How well do first-principles methods describe CO (P213)?

Lattice constant a. Calculations give 5.427 Å with rVV10. Experiment gives 5.64 Å (X-ray diffraction), 5.647 Å (α) and 5.641 Å (cubic).

Highest zone-center phonon (calculated without LO-TO splitting). Calculations give 2123 cm⁻¹ with rev-vdW-DF2, 2184 cm⁻¹ with r²SCAN+rVV10, 2064 cm⁻¹ with vdW-DF-C09, 2116 cm⁻¹ with vdW-DF3-opt2 and 2107 cm⁻¹ with rVV10. In the lab it is 2139 cm⁻¹ (Raman scattering).

Density. Calculations give 1.164 g/cm³ with rVV10 and 1.16 g/cm³ with r²SCAN+rVV10. In the lab it is 1.05 g/cm³ (solid, corrected to 0 K) and 1.028 g/cm³ (α, 21 K).